Computed values

BEEF-vdW run on Ti5Ru6As (space group Immm), (001) surface, 12.9 Å film finished: work function = 4.7 eV
HSE06 run on La2AgAs (space group Cmcm), (001) face, 8.8 Å film finished: work function = 2.9 eV
r2SCAN+rVV10 run on Cd7STe6 (space group R3m) finished: computed widest gap near the Fermi level = 0.777 eV, computed gap between filled and empty levels = 0.777 eV
r2SCAN run on Mn3Si (space group Fm-3m), Fe substituting for Si, 1 in 8 (remark: doubtful: the cells may be in different spin or electronic states, so their differences needn't come from the stated change) finished: substitution energy = -0.9 eV
PBEsol+SOC run on α-chromium metal finished: density of states within about 0.2 eV of the Fermi level = 0.696 states/eV per atom
vdW-DF2 run on Sc4PS4 (space group I4/m), (110) surface, 17.3 Å film (remark: doubtful: it includes the strain energy of another functional's geometry) finished: surface energy = 0.9 J/m2
vdW-DF-cx run on CoSi4 (space group P3_121), Ni_Co defect, 1 in 6 finished: density of states within about 0.4 eV of the Fermi level = 0.242 states/eV per atom
r2SCAN run on Ag4Zn2Ga5 (space group C2/m), (001) face, 12.6 Å film finished: mean distance to the nearest neighbour = 2.660 Å, distance between the film's outermost nuclei = 10.81 Å, shortest distance between two atoms = 2.544 Å
r2SCAN+D3(BJ)-ATM run on Mg3HfZr12 (space group P4/mmm), neutral Zr vacancy (site 2 of 5), 32-atom cell finished: density of states within about 0.4 eV of the Fermi level = 1.049 states/eV per atom
r2SCAN run on Ca2Ir3NiGe4 (space group C222) finished: lattice constant a = 5.853 Å, lattice constant b = 5.859 Å, lattice constant c = 10.29 Å
r2SCAN run on ZrAuGa (space group P63mc), (11-20) surface, 8.7 Å film finished: surface energy = 1.9 J/m2
r2SCAN run on beta-strontium orthosilicate, Ag_Sr defect (8-fold site), 1 in 8 finished: substitution energy = 7.7 eV
PBEsol+SOC run on Sc2TiMnSi2 (space group P-4m2), (001) surface, 7.0 Å film finished: surface energy = 1.2 J/m2
SevenNet-l3i5 (machine-learned potential) run on strontium titanium oxide (SrTiO3) (space group R3m) finished: shear modulus (Hill average) = 41.44 GPa, Young's modulus (Hill average) = 111.5 GPa, elastic constant C11 = 248.6 GPa, elastic constant C12 = 85.07 GPa, elastic constant C13 = 53.95 GPa, elastic constant C33 = 208.9 GPa; vs lab value: SrTiO3 (Pm-3m): shear modulus = 115 GPa, Young's modulus = 285 GPa
PBEsol run on CaRh2GaGe (space group P4/nmm) (remark: without LO-TO splitting) finished: highest zone-center phonon frequency = 270 cm-1
r2SCAN run on PtRh5Al6 (space group Cmmm) finished: density of states within about 0.4 eV of the Fermi level = 0.295 states/eV per atom
r2SCAN run on Pb8SeSTe6 (space group P-1) finished: formation energy = -0.5 eV/atom
r2SCAN run on CsCl2 (space group I4/mmm) finished: computed widest gap near the Fermi level = 2.685 eV, computed gap between filled and empty levels = 2.685 eV
PBEsol run on SrAl2Te4 (space group P4/nbm) finished: elastic constant C13 = 15.99 GPa, elastic constant C33 = 73.31 GPa, elastic constant C44 = 18.21 GPa, Poisson's ratio (Hill average) = 0.247, longitudinal speed of sound in a polycrystal = 3.234 km/s, transverse speed of sound in a polycrystal = 1.875 km/s
r2SCAN run on In2B2PAs3 (space group Cm), (010) face, 7.5 Å film finished: surface energy = 0.3 J/m2
r2SCAN run on MoSTe, Sb_Mo defect (8-fold site) in a sheet, 1 in 12 finished: substitution energy = 4.6 eV
DSH run on 21R-silicon carbide finished: computed widest gap near the Fermi level = 3.008 eV, computed gap between filled and empty levels = 3.008 eV; vs lab value: band gap = 2.86 eV (21R, 4.2 K, indirect, exciton gap (exciton binding energy not added))
r2SCAN run on CsKC2 (space group Pnma) finished: formation energy = 0.1 eV/atom
BEEF-vdW run on LuAuSi (space group P-6m2) (remark: doubtful: it includes the strain energy of another functional's geometry) finished: formation energy = -0.6 eV/atom